DFT results

With M06-2X, we obtain for beta-Ba2TiO4 a theoretical widest gap near the Fermi level of 8.275 eV and a theoretical gap between filled and empty levels of 8.275 eV.

With GGA-PBEsol, we obtain for Cd_i× in Al1 Cd1 La3 S7 (P6_3) (cell size N_atoms = 24) a theoretical widest gap near the Fermi level of 1.167 eV and a theoretical gap between filled and empty levels of 0.536 eV.

Measurements on undoped Lu1 O4 P1 (I41/amd) find a band gap of 8.3 eV. With GGA-PBEsol, we obtain for In_Lu in Lu1 O4 P1 (I4_1/a) (sublattice concentration 1/4) a theoretical widest gap near the Fermi level of 3.361 eV and a theoretical gap between filled and empty levels of 3.361 eV.

With HSE06, we obtain for B substituting for C in K2MgC2O6 (R-3m) (1 in 8) a theoretical widest gap near the Fermi level of 5.048 eV, a theoretical gap between filled and empty levels of 1.279 eV, a net spin moment of the cell of 1 μB and a largest spin moment on one atom of 0.246 μB.

Calculations on Ar_i× in Br1 H2 I3 Y2 (P3m1) (cell size N_atoms = 32) with HSE06+D3(BJ) yield a theoretical widest gap near the Fermi level of 3.868 eV and a theoretical gap between filled and empty levels of 3.868 eV.

In the lab, Sb2SeTe2 (R-3m) shows a band gap of 0.34 eV (296 K, optical transmission). Calculations on tetradymite-type Sb2SeTe2 (R-3m) with TPSSh yield a theoretical widest gap near the Fermi level of 0.292 eV and a theoretical gap between filled and empty levels of 0.292 eV.

With HSE06, we obtain for Ar_i× in Au1 La1 O1 S1 (Cmme) (cell size N_atoms = 32) a theoretical widest gap near the Fermi level of 1.838 eV and a theoretical gap between filled and empty levels of 1.838 eV.

Calculations on Pt_Ti in Cl6 In1 Ti1 Tl2 (R-3) (sublattice concentration 1/4) with r²SCAN (remark: doubtful: the moment doesn't fit the electron count, so bands are partly filled on this k-mesh) yield a theoretical widest gap near the Fermi level of 0.426 eV.

Calculations on V_Zr× in a sheet of F4 Zr1 (cell size N_atoms = 40) with HSE06 yield a theoretical widest gap near the Fermi level of 4.005 eV, a theoretical gap between filled and empty levels of 0.514 eV, a net spin moment of the cell of 4 μB and a largest spin moment on one atom of 0.508 μB.

Calculations on Pd_Ni in 2H-BaNiO3 (P6_3/mmc) (sublattice concentration 1/6) with HSE06 yield a theoretical widest gap near the Fermi level of 3.171 eV and a theoretical gap between filled and empty levels of 3.171 eV.

With r²SCAN+rVV10, we obtain for Nb_Si in In1 Si1 Te3 (P-31m) (sublattice concentration 1/6) a theoretical widest gap near the Fermi level of 0.376 eV and a theoretical gap between filled and empty levels of 0.000 eV.

With B3LYP, we obtain for Pb_Sn in C2 Ge3 Si3 Sn2 (C2) (sublattice concentration 1/6) a theoretical widest gap near the Fermi level of 1.072 eV and a theoretical gap between filled and empty levels of 1.072 eV.